{"formula": "tetragonal Pt7Mn", "sg": "I4/mmm", "xc": "DFT-r2SCAN", "E_f [eV per atom]": -0.28}
{"formula": "Ti2Au2Al3Ga", "sg": "Fmmm", "xc": "DFT-r2SCAN", "DOS within ~0.2 eV of E_F [states/eV per atom]": 0.462}
{"formula": "tetragonal InPd2Hf", "sg": "P4/mmm", "case": "ε_[100] = -0.75%, uniaxial", "xc": "HSEsol", "atomic volume [Å^3/atom]": 17.6}
{"formula": "triclinic C7H10NO5P", "sg": "P-1", "xc": "HSE06+D3(BJ)", "atomic volume [Å^3/atom]": 9.1, "observed": "volume 9.23 Å³/atom (100 K, diffraction)"}
{"formula": "BaSrTl4Se4", "sg": "P2/m", "xc": "r2SCAN+rVV10", "density [g/cm³]": 6.980, "avg. NN distance r_NN [angstrom]": 3.071, "unit-cell parameter a [angstrom]": 7.772, "b [angstrom]": 4.480, "length of lattice vector c [angstrom]": 9.636, "conventional unit cell angle β [deg]": 105.6}
{"formula": "CaZnSeTe", "sg": "R3m", "xc": "AM05", "m_e* [mₑ]": 0.13}
{"formula": "cubic AlYLaMg", "sg": "P-43m", "xc": "DFT-r2SCAN", "DOS within ~0.4 eV of E_F [states/eV per atom]": 0.692, "energy difference ΔE with respect to the F-43m ordered configuration [meV per atom]": 15.03}
{"formula": "monoclinic Al5AgIrY", "sg": "C2/m", "case": "uniaxial ε_[010] = +2%, ε_⊥ = 0", "xc": "DFT-HSE06", "theoretical bandgap energy [eV]": 0.00}
{"formula": "orthorhombic Cd3SeTe2", "sg": "C222", "xc": "DFT-PBEsol", "DOS within ~0.2 eV of E_F [states/eV per atom]": 0.017}
{"formula": "tetragonal Ag3Ni4Co", "sg": "P4mm", "xc": "PBEsol+DMFT", "largest paramagnetic-state d-shell local moment at long times [μB]": 1.562, "largest unscreened (instantaneous) d-shell local moment [μB]": 1.831}
{"formula": "C6H6IP", "sg": "P21/m", "xc": "PBEsol+D3(BJ)", "theoretical bandgap energy [eV]": 2.86}
{"formula": "Ni2In-type MnFeGe", "sg": "P63/mmc", "xc": "PBEsol+DMFT", "largest paramagnetic-state d-shell local moment at long times [μB]": 3.174, "largest unscreened (instantaneous) d-shell local moment [μB]": 3.408}